First-principles data

NbVSe4 (R3m, #160), superlattice, 1/1 stacking by optB88-vdW (remark: doubtful: it includes the strain energy of another functional's geometry) -> formation enthalpy -0.8 eV/atom
MoWFe6 (C2/m, #12), superlattice, 2/2 stacking by TM -> magnetic moment per atom 1.4 μB per atom
CdAs2 (I4122, #98) by PET-MAD-S 1.6+D3(BJ) (machine-learned potential) -> bulk elastic modulus 44 GPa
Mn4Fe2Pb3Ge3 (Pmmm, #47), superlattice, 1/1 stacking by PET-OMat-S (machine-learned potential) -> mean atomic volume 17 Å³ per atom
CaRhSiN (P4/nmm, #129) by TPSS -> D(E) averaged from about 0.4 eV below to about 0.4 eV above EF 0.175 states/eV per atom
V2CoIrNi2Si6 (Pc, #7), superlattice, 2/2 stacking by hybrid DFT (HSE06) -> density 6.540 g/cc, mean NN distance 2.328 Å, a-axis lattice constant 6.748 Å, lattice parameter b 7.670 Å, c 6.635 Å, lattice angle β of the conventional cell 109.1 degrees
Ce2O3 (P-3m1, #164) by WC -> D(E) averaged from about 0.4 eV below to about 0.4 eV above EF 1.925 states/eV per atom, spin polarization ratio near the Fermi energy 74.45 %, largest atomic spin magnetic moment 0.844 Bohr magnetons
Ca2In2S5, sheet, two layers, parallel, S over a deeper S by HSE06+D3 -> ionization energy 6.2 eV
NbPd4 (I4/m, #87) by PET-OMAD-S (machine-learned potential) -> bulk elastic modulus 203 GPa
Zr4CoRh (P4/mmm, #123), superlattice, 1/1 stacking by MACE-MPA-0 (machine-learned potential) -> shear modulus (VRH average) 45.53 GPa, Hill-averaged Young's modulus 123.6 GPa, Poisson's ratio from the Hill-averaged bulk and shear moduli 0.358, longitudinal sound velocity vl (polycrystalline) 5.185 km/s, polycrystalline transverse sound velocity 2.441 km/s, θD from the mean sound velocity 306.1 K
C15 ZrV2 by vdW-DF2 -> D(E) averaged from about 0.4 eV below to about 0.4 eV above EF 2.122 states/eV per atom, shear modulus (VRH average) 8.33 GPa, Hill-averaged Young's modulus 24.47 GPa, stiffness matrix element C11 142.2 GPa, stiffness matrix element C12 122.7 GPa, stiffness matrix element C44 7.51 GPa; vs observed: Young's modulus 54.5 GPa (resonant ultrasound spectroscopy)
BaSrCaMg (Pm, #6), superlattice, 2/2 stacking by DFT (PBEsol) -> average distance from Ca to its 13 nearest neighbors 4.012 Å, average distance from Sr to its 13 nearest neighbors 4.047 Å
NaLaNiCuAs2 (P-6m2, #187), superlattice, 2/2 stacking by SevenNet-l3i5 (machine-learned potential) -> formation enthalpy -0.6 eV/atom
GdNiGe (P63/mmc, #194) by PET-OMat-S (machine-learned potential) (remark: doubtful: it relaxed to a cell whose proportions differ from the given one's by over 8%) -> formation enthalpy -0.7 eV/atom
InGaAsSb (P2221, #17) by HLE16 -> calculated band gap Eg 0.0 eV
LaAlTeSe (P1, #1), superlattice, 2/2 stacking by DFT (PBEsol) -> formation enthalpy -1.2 eV/atom
Mg2Cd2CoCu3 (P4/mmm, #123), superlattice, 2/2 stacking by HSEsol (remark: doubtful: differences from other cells or methods may come from unequal k-meshes, smearings or other settings) -> magnetic moment per atom 0.2 μB per atom
Fe3Cd (Pm-3n, #223) by DFT (PBEsol) -> density 8.812 g/cc, mean NN distance 2.432 Å, a-axis lattice constant 4.725 Å, average distance from Cd to its 12 nearest neighbors 2.642 Å
η-AuSn4 (Ccce, #68) by DFT (PBEsol) -> D(E) averaged from about 0.4 eV below to about 0.4 eV above EF 0.431 states/eV per atom
hexagonal close-packed Nb by DFT (LDA) -> D(E) averaged from about 0.4 eV below to about 0.4 eV above EF 1.292 states/eV per atom
InGaAl2N3P (R3m, #160), superlattice, 2/2 stacking by DFT (r2SCAN) -> mean atomic volume 14 Å³ per atom
MoWCo8Pt2 (Pmn21, #31), superlattice, 2/2 stacking by DFT (r2SCAN) (remark: doubtful) -> magnetic moment per atom 1.0 μB per atom
Ir2PtNi (I-4m2, #119) by AM05 -> D(E) averaged from about 0.4 eV below to about 0.4 eV above EF 1.180 states/eV per atom
ZrTaV2GeSi (Pm, #6), superlattice, 2/2 stacking by SevenNet-0 (machine-learned potential) -> bulk elastic modulus 171 GPa